DFT results

hafnon (HfO4Si), (1 1 0) face, 4.7 Å slab; HSE06@PBE; ionization potential (IP) 9.1 eV
akimotoite (MgO3Si) (No. 148), (0001) face, 9.1 Å slab; r2SCAN+rVV10; ionization potential (IP) 5.5 eV
rock-salt SrO (Fm-3m), (110) surface, 3.6 Å film; HSE06@PBE; ionization potential (IP) 4.4 eV
CuPt-ordered In0.5Ga0.5P (No. 160), (11-20) face, 6.0 Å slab; LDA; ionization potential (IP) 5.5 eV
BiGeSbTe4 (No. 160), sheet, number of layers: 2; rSCAN (remark: doubtful); ionization potential (IP) 4.8 eV
GeO4Ti (No. 65), (0 1 0) face, 6.5 Å slab; r²SCAN; ionization potential (IP) 8.2 eV
cuprite Cu2O, (1 1 1) face, 4.9 Å slab; PBEsol; ionization potential (IP) 5.2 eV [expt.: ionisation energy = 5.54 eV (cuprite, simple cubic, (111) face, 300 K, photoemission with 6 eV laser light)]
ordered Ge0.5Si0.5O2 (No. 4), (1 0 0) face, 13.2 Å slab; HSE06@PBE; ionization potential (IP) 8.1 eV